TiNbRu2 (P4/mmm), (110) surface, 8.6 Å film
functional: DFT-PBEsol
surface energy γ: 2.51 J/m2

CaBGeP (P4/nmm), (100) surface, 8.0 Å film
functional: MACE-MPA-0 (machine-learned potential)
surface energy γ: 0.58 J/m2

MnAu2 (#139), (001) surface, 8.7 Å thick
functional: DFT-PBE
total magnetic moment per atom: 1.47 Bohr magnetons per atom

In4AlGaSe6, nanosheet
functional: PET-MAD-S 1.6 (machine-learned potential)
mixing energy relative to isostructural In2GaSe3 and In2AlSe3 sheets: 0.823 meV per atom

α-sodium azide, (100) surface, 8.9 Å thick
functional: HSE06@PBE
electron affinity (EA): 0.89 eV

rutile stannic oxide (#136), (001) surface, 4.8 Å thick
functional: WC
electron affinity (EA): 5.91 eV
observed: SnO2 (P42/mnm): electron affinity 4.45 eV

MoCo2 (#141), Ta incorporated on the Mo sublattice (TaMo), doped at 1 in 8, biaxially strained by -1.2% in the (001) plane
functional: DFT-PBEsol
density of states within about 0.4 eV of the Fermi energy: 1.566 states/eV per atom
spin polarization near E_F: -11.46 %
net μ_spin per cell: 7.326 μ_B
largest atomic spin magnetic moment: 0.433 μ_B

3R-MoSSe (R3m)
functional: PBE+D3(BJ)
calculated band-gap energy: 0.69 eV
observed: MoSSe (P3m1): optical gap 1.78 eV (film, 1 layer, 0 K, photoluminescence of the neutral exciton)

HfZrS4 (#164), Cl incorporated on the S sublattice (ClS) (site 2 of 4), 1-in-24 replacement
functional: PBE+D3(BJ)
remark: doubtful
net μ_spin per cell: 0.462 μ_B
largest atomic spin magnetic moment: 0.080 μ_B

iron (#225), (111) surface, 5.9 Å thick
functional: DFT-PBEsol
remark: doubtful
vacuum work function: 5.30 eV
observed: Fe (bcc, Im-3m): work function 4.81 eV (single crystal, (111) face, photoemission)

Ge3Si2C (#156), Al incorporated on the Ge sublattice (AlGe) (next to 3 Ge and 1 Si), 1-in-12 replacement
functional: DFT-PBE
density of states within about 0.4 eV of the Fermi energy: 0.124 states/eV per atom

HfZr7N8 (#12), C incorporated on the N sublattice (CN) (site 3 of 3), with 12.5% carbon
functional: DFT-PBE
cell parameter a: 11.28 Å
length of lattice vector b: 6.513 Å
cell length c: 5.636 Å
avg. dopant–NN distance (6 neighbors): 2.285 Å
relative change in volume per atom: 1.024 %